Calculated properties

1. Ca2LuSbO6 (C2/m): DFT (PBEsol) atomic volume 13.0 Å^3/atom
2. CdGa2O4 (P-42m): DFT (PBEsol) elastic stiffness coefficient c33 151.3 GPa, elastic stiffness coefficient c44 31.07 GPa, Poisson's ratio (Voigt–Reuss–Hill average) 0.361
3. rhombohedral C₆F₁₅P (R3̄, #148), at 6 GPa: HSE06+D3 lattice parameter a 12.65 angstrom, lattice constant c 9.742 angstrom, density 2.862 g/cm3, average nearest-neighbor distance 1.359 angstrom, shortest C–neighbor distance in the first coordination shell 1.322 angstrom, maximum distance from C to its first-shell neighbors 1.351 angstrom [measured: C6F15P (R-3) at ambient pressure: a = 13.459, c = 10.811 Å (100 K, diffraction)]
4. trigonal InAlPBi (P3m1, #156): AM05 ΔEf 0.02 eV per atom
5. AgSn2Se3 (Immm): DFT (r2SCAN) lattice parameter a 4.134 angstrom, b-axis lattice constant 5.756 angstrom, lattice constant c 12.32 angstrom, density 6.593 g/cm3, average nearest-neighbor distance 2.878 angstrom, shortest Sn–neighbor distance in the first coordination shell 2.878 angstrom
6. β-tin monosulfide (Cmcm, #63), +1.6% uniaxial strain along [010]: r2SCAN+rVV10 atomic volume 24.2 Å^3/atom [measured: unstrained SnS (Pnma): volume = 24.19 Å³/atom (diffraction)]
7. tetragonal HfNi₂Al₅ (I4/mmm, #139), -3% biaxial strain in the (001) plane: LDA (VWN) N(E) within ~0.2 eV of EF 0.269 states/eV per atom
8. trigonal MgZn₅Se₂Te₄ (P3m1, #156), -1.2% biaxial strain in the (0001) plane: DFT (r2SCAN) atomic volume 26.9 Å^3/atom